Computed values

crystal	space group	case	theory	result	measured
(1 1 0)-oriented LaB2N3 surface	C222_1	-	r2SCAN+rVV10	γ_surf 1.78 J/m2	-
Ga4Si (gallium silicide)	F-43m	-	r2SCAN+rVV10	computed bandgap 0.61 eV	-
silicon–germanium with 6% germanium content, grown at 900 °C and doped with boron to 10^18.6 atoms/cm³	-	-	HSE (25% exact exchange in Si, 33% in Ge) defect energies in mass action	base-10 logarithm of the hole concentration per cm³ 18.60; supersaturation of the dopant -0.128 eV	-
neighboring Al–vacancy pair in HfO2 (4-fold vacancy site, Δμ(O) = −3 eV)	-	-	HSE06 hybrid DFT	first-electron thermal trap depth below the CBM 1.69 eV; defect relaxation energy for the first captured electron 1.42 eV; defect correlation energy U 0.226 eV	-
SrCdI3 (strontium cadmium iodide)	R-3	-	HSE06+D3	heat of formation -1.23 eV atom⁻¹	-
H|Si3|NC at +1.5% strain with 16×10¹² electrons per cm²	-	-	r2SCAN meta-GGA	energy-gap Stark shift -45 meV; gate electrode voltage 2.09 V; capacitance-equivalent thickness t_CET 1.71 nm	-
BaSi2	Cmmm	-	DFT (PBE)	heat of formation -0.34 eV atom⁻¹	BaSi2 (Pnma): formation enthalpy -36.6 kcal/mol (298 K)
SrSnP (strontium tin phosphide)	P4/nmm	-	r2SCAN+rVV10	net magnetic moment μ 0.00 Bohr magnetons per atom	-
Na2ZrCl6 (sodium zirconium chloride)	R-3	-	r2SCAN+rVV10	V/N 25.4 A^3/atom	-
(2 0 1)-oriented intermetallic La2Cu2In surface	P4/mbm	-	RPBE	carbon adsorption energy calculated with the RPBE functional 2.38 eV	-
(10-17)-oriented Ti3B2C2 surface	R-3m	-	PET-MAD, on a structure that it relaxed and DFT didn't	MLIP adsorption energy E_ads of Cl at the MLIP-relaxed geometry -2.14 eV; MLIP adsorption energy of OH (MLIP-relaxed structure) -1.89 eV; adsorption energy difference E_ads(Cl) − E_ads(OH) from MLIP relaxations -0.24 eV	-
La2PI2	P-3m1	-	vdW-DF3-opt2	V/N 34.6 A^3/atom	-
Sr in 600 nm of Ga19In17N36, doped to 1e17 cm⁻³	-	-	VASP (PBE+U)	trap energy ET − EV 0.7518 eV; log₁₀ of the Shockley-Read-Hall (SRH) carrier lifetime -9.17 s; open-circuit voltage Voc 1.19 V; log₁₀ Jd -15.1 A/cm²	-
(0 0 1)-oriented Ti2Ge2SbSe surface	P4/nmm	-	r2SCAN meta-GGA	γ_surf 0.37 J/m2	-
intermetallic Gd3CoNi	C2/m	-	r2SCAN meta-GGA	V/N 23.3 A^3/atom	volume 23.03 Å³/atom (296 K, diffraction)
Cs2CaF4	I4/mmm	-	r2SCAN meta-GGA	ρ 4.23 g/cm^3; energy relative to the most stable decomposition products -2 meV per atom; cohesive energy of the solid 4.49 eV atom⁻¹	-
chalcopyrite BeSiN2	I-42d	-	r2SCAN meta-GGA	bulk modulus 238 GPa	-
RaBaPd2P2 (radium barium palladium phosphide)	P2_1	(1 0 -1) surface	r2SCAN meta-GGA	work function 1.91 eV	-
Be4P6N12S	P1	-	HSE06 hybrid DFT	computed Eg^dir 4.60 eV	-
ZIF(Mg) functionalized with CH3 at ligand site 2 and having H at sites 4 and 5	-	-	our DFT code (PBE-D3)	bulk modulus under hydrostatic strain 5.24 GPa; static permittivity 1.98; ρ 0.697 g/cm^3	-
layered LiRhO2	R-3m	-	HSE06 hybrid DFT	computed Eg^dir 3.40 eV	-
intermetallic SmNiBi2	P4/nmm	-	r2SCAN meta-GGA	V/N 30.3 A^3/atom	-
TlCdBr3 (thallium cadmium bromide)	Pnma	-	r2SCAN+rVV10	ρ 6.28 g/cm^3; energy relative to the most stable decomposition products -16 meV per atom; cohesive energy of the solid 2.66 eV atom⁻¹	-
α-GeSe	Pnma	-	r2SCAN+D4	computed Eg^dir 1.08 eV	smallest direct gap 1.21 eV (orthorhombic layered, 300 K, photoreflectance)
RbNdO2 (rubidium neodymium oxide)	R-3m	-	r2SCAN meta-GGA	heat of formation -2.80 eV atom⁻¹	-
(10-11)-oriented intermetallic LaY surface	P-6m2	-	DFT (PBE)	γ_surf 0.81 J/m2	-
Lu2Be2SiO7	P-42_1m	-	r2SCAN meta-GGA	net magnetic moment μ 0.00 Bohr magnetons per atom	-
ScPSe	P4/nmm	-	r2SCAN+rVV10	net magnetic moment μ 0.00 Bohr magnetons per atom	-
Ba4SbI5	Immm	-	r2SCAN+rVV10	V/N 47.8 A^3/atom	-
Cu on Pd(100) (strain −2%, substrate temperature 284 K, deposition rate 0.001 ML/s)	-	-	VASP (PBE)	surface diffusion barrier on terraces 0.631 eV; barrier for diffusion down a step 0.490 eV; common logarithm of the number of islands per square centimeter 12.85; exposed seed area fraction after 1 ML of deposition 1.21 %; proportion of atoms substituted into the seed layer by exchange 0.0 %	-
Ti3SnC2 MAX phase	-	-	r2SCAN meta-GGA	ρ 5.97 g/cm^3; energy relative to the most stable decomposition products -16 meV per atom; cohesive energy of the solid 6.32 eV atom⁻¹; electronic DOS g(EF) 0.33 per eV per atom	density 5.95 g/cm³ (theoretical density from lattice parameters)
KAlPH	P3m1	-	r2SCAN meta-GGA	V/N 20.2 A^3/atom	-